First-principles data

compound & symmetry & system & experiment & functional & remark & result \\
\hline
PdNi3Si4 & Pm, monoclinic & - & - & DFT (LDA) & doubtful: it includes the strain energy of another functional's geometry & energy of formation -0.58 eV per atom \\
SnSi2O6 & C2 & - & - & DFT-PBEsol & - & calculated smallest direct gap 3.504 eV \\
LuScTa2O8 & P2 & -2.25% biaxial strain in the (001) plane & - & DFT-PBEsol & - & volume 11.6 Å³ per atom \\
VW2N3 & Amm2, orthorhombic & [010]–[100] shear strain: +6.75% & - & DFT-r2SCAN & - & density of states within about 0.2 eV of the Fermi level 0.496 states/eV per atom; energy relative to the unstrained cell 24.13 meV/atom; shear stress 11.57 GPa \\
Ge7Si & P3m1, trigonal & -2.25% [11-20] uniaxial strain, lateral dimensions fixed & - & PET-OMAD-S (machine-learned potential) & - & lowest optical phonon at the zone centre (negative if imaginary) 48.09 cm⁻¹ \\
NaNbO3 (sodium niobate) & Pm-3m, cubic & - & a = 3.94 Å (diffraction); NaNbO3 (orthorhombic, Pbcm): density 4.55 g/cm³ & DFT-PBE & - & density 4.337 g/cm³; mean distance to the nearest neighbour 2.151 Å; lattice constant a 3.974 Å; mean distance from the Na site to its 12 nearest neighbours 2.810 Å \\
GeBiSbTe4 & - & 2D sheet & - & HSE06@PBE & - & calculated smallest direct gap 0.993 eV \\
Mg5ZnO6 & C2/m, monoclinic & -2.4% uniaxial strain parallel to [100] & - & DFT (LDA) & - & volume 9.1 Å³ per atom \\
LaYO3 (lanthanum yttrium oxide) & P3m1, trigonal & - & - & MACE-MPA-0 (machine-learned potential) & - & volume 15.2 Å³ per atom \\
MgGe3O7 & C2, monoclinic & - & - & MACE-MPA-0+D3(BJ) (machine-learned potential) & - & volume 11.3 Å³ per atom \\
ScAlN2 & C2/m, monoclinic & -1.6% biaxial strain parallel to (010) & - & CHGNet 0.3.0 (machine-learned potential) & - & volume 9.9 Å³ per atom \\
MgZn2O3 & Cmc2_1, orthorhombic & - & - & MACE-MPA-0 (machine-learned potential) & - & energy of formation -1.97 eV per atom \\
Zr4Mo5Fe3 & C2/m, monoclinic & +1% uniaxial strain parallel to [010] & - & DFT-PBE & - & volume 16.9 Å³ per atom \\
Fe3PtNi3 & R3m, rhombohedral & +2.4% biaxial strain parallel to (0001) & - & DFT (LDA) & - & density of states within about 0.2 eV of the Fermi level 1.086 states/eV per atom; spin polarisation near the Fermi level -67.36 %; largest spin moment on one atom 2.775 μB \\
W6MoN7 & P-6m2, hexagonal & - & - & CHGNet 0.3.0 (machine-learned potential) & - & volume 10.4 Å³ per atom \\
Zr3Mo3C2N4 & P-3m1, trigonal & - & - & DFT-PBE & - & density of states within about 0.4 eV of the Fermi level 0.483 states/eV per atom \\